Within PET-MAD-S 1.6 (machine-learned potential), platinum monogermanide [P-3m1, #164] is found to have a volume per atom of 20.2 Å³/atom. When PtGe (Pnma) is measured, the volume is 16.14 Å³/atom (diffraction).

Within revTPSS, a two-dimensional structure of ferric chloride is found to have an ionization energy of 7.40 eV.

BaFSbZn [P4/nmm, #129] (keeping the BaZnAsF lattice) was studied in PBE, where its elastic stiffness coefficient c44 equals 14.68 GPa, its Poisson's ratio (Hill) equals 0.366, its isotropic aggregate VP equals 3.854 km/s, its transverse wave speed cT in a polycrystalline solid equals 1.772 km/s and its Debye characteristic temperature from elastic data equals 212.4 K.

Within PBEsol, TaNbN2 [P-6m2] is found to have a D(E) averaged from about 0.2 eV below to about 0.2 eV above EF of 0.197 states/eV per atom and an avg. Fermi velocity vF of 4.345 10⁵ m/s.

Within r²SCAN, Ag3Cu3Sn2 [Pm, #6] (+2.4% biaxial strain parallel to (001), zero out-of-plane strain) is found to have a ⟨dNN⟩ of 2.721 angstrom, a distance from copper to the closest atom in its first coordination shell of 2.602 angstrom and a d_max from Cu to its first coordination shell of 3.464 angstrom.

Within mBJ, GeSi2O6 [C2] (+1.6% uniaxial strain along [001], other dimensions held) is found to have a calculated electronic band gap of 6.82 eV.

Within PBEsol, cubic CsPbF3 [Pm-3m] (remark: doubtful) is found to have a lowest ω_opt(Γ) (< 0 if imaginary) of -71.38 1/cm.

Within PET-MAD-S 1.6 (machine-learned potential), YTaC2 [R-3m] is found to have an elastic stiffness coefficient c44 of 163.5 GPa, a Poisson's ratio (Hill) of 0.200, an isotropic aggregate VP of 6.411 km/s, a transverse wave speed cT in a polycrystalline solid of 3.928 km/s and a Debye characteristic temperature from elastic data of 544.9 K.

Within GFN1-xTB (tight binding), B3GaP4 [P-43m, #215] is found to have a lowest ω_opt(Γ) (< 0 if imaginary) of 131.8 1/cm.

Al3Sn3Zr10 [P-62m, #189] was studied in SevenNet-0 (machine-learned potential), where its K0 equals 96 GPa.

Ge3S2Se [P-3m1, #164] was studied in optB88-vdW (remark: without LO-TO splitting), where its highest-frequency Γ mode without LO–TO splitting equals 245 1/cm.

Within PBEsol, SnSiO4 [C2] (+1.2% biaxial strain in the (010) plane) is found to have a calculated minimum direct band gap of 2.353 eV.

Ga2SeS [P-6m2] was studied in HSE06@PBE, where its calculated minimum direct band gap equals 1.831 eV.

MnNiPdPt [Pmmm, #47] was studied in PBE, where its d_max from Pt to its first coordination shell equals 2.738 angstrom.

Within PBE+D3(BJ), HfSnS2Se2 [P3m1] is found to have a calculated minimum direct band gap of 1.325 eV.

Within PBE+D3(BJ), GaIn3SSe3 [P3m1, #156] is found to have a unit-cell parameter a of 3.925 angstrom, a lattice constant c of 16.45 angstrom, a density of 5.168 g/cm³, a ⟨dNN⟩ of 2.586 angstrom, a distance from sulfur to the closest atom in its first coordination shell of 2.545 angstrom and a d_max from S to its first coordination shell of 2.545 angstrom.